Formula	Space group	Case	observed	Functional	Remark	Result
MgSrSe2	P4/mmm, no. 123	(110) surface, thickness t = 11.8 Å	-	HSE06@PBE	-	computed direct band gap 2.015 eV
Heusler-type trimanganese silicide	-	neutral Mn on the Si site, cell size N_atoms = 32	-	PBE	doubtful	DOS within ~0.4 eV of EF 0.926 states/eV per atom; electron spin polarization in an energy window around EF 74.12 %; total magnetic moment per cell 10.99 μB; maximum site-projected spin moment 2.510 μB
Ta	Im-3m	(001) surface, 4.9 Å film	Ta (Im-3m): mean surface energy 2.5 J/m² (solid at melting point)	PET-OMat-S (machine-learned potential)	-	surface energy σ 2.42 J m⁻²
CuAgI2	P-4m2	-	-	GFN1-xTB (tight binding)	-	bulk modulus 47 GPa
PtNiCuAl3	R3m	Au substituting for Ni, 1 in 4	-	optB86b-vdW	-	DOS within ~0.4 eV of EF 0.464 states/eV per atom
Al2NP	R3m	(11-20) surface, 8.7 Å film	-	vdW-DF	-	conduction band minimum below the vacuum level 4.13 eV
stishovite (silica)	-	neutral Si vacancy, cell size N_atoms = 24	-	LDA	doubtful: the moment doesn't fit the electron count, so bands are partly filled on this k-mesh	total magnetic moment per cell 2.719 μB; maximum site-projected spin moment 0.432 μB
Sn3Si3C2Ge4	Pmm2	-	-	PBE+D3(BJ)	-	DOS within ~0.4 eV of EF 0.149 states/eV per atom
BN	P-6m2	sheet, 1 layer	-	r²SCAN	-	ionisation energy 6.07 eV
rocksalt silver chloride	Fm-3m, no. 225	(001) surface, thickness t = 11.1 Å	-	r²SCAN	-	average nearest-neighbor distance ⟨dNN⟩ 2.739 Å; slab thickness between the outermost nuclei 8.483 Å; minimum nearest-neighbour distance 2.712 Å
Zn2HgSeTe2	Cm, no. 8	+4.5% biaxial strain in the (10-10) plane, indexed on the ordered cell	-	PBEsol	-	a 7.184 Å; b lattice parameter 4.501 Å; c lattice constant 10.98 Å
ordered MoSe0.5S1.5	Cm, no. 8	2D slab, 1-layer	-	PET-OMat-S+D3(BJ) (machine-learned potential)	-	cleavage energy Ecl 0.50 J m⁻²
Ga2Nb3	P4/mbm, no. 127	neutral Ga vacancy, 30-site supercell, μ_Ga at the Ga-rich limit	-	PBEsol	-	defect formation energy 3.52 eV
GaAl2As2Sb	P3m1	neutral As vacancy (next to 1 Al and 3 Ga), 24-atom cell, from the pure elements	-	PBE+D4	doubtful: it includes the strain energy of another functional's geometry	defect formation energy 2.77 eV
Nb3TaCN3	P4mm, no. 99	Ti substituting for Ta, 1 out of 4	-	LDA	-	a 3.072 Å; c lattice constant 8.825 Å; average bond length at the dopant site (6 nearest neighbors) 2.155 Å; per-atom volume change ΔV/V0 -0.670 %
lanthanum oxyiodide (LaOI)	P4/nmm, no. 129	-	optical gap 4.82 eV (powder, diffuse reflectance edge)	vdW-DF-cx	-	computed bandgap 3.22 eV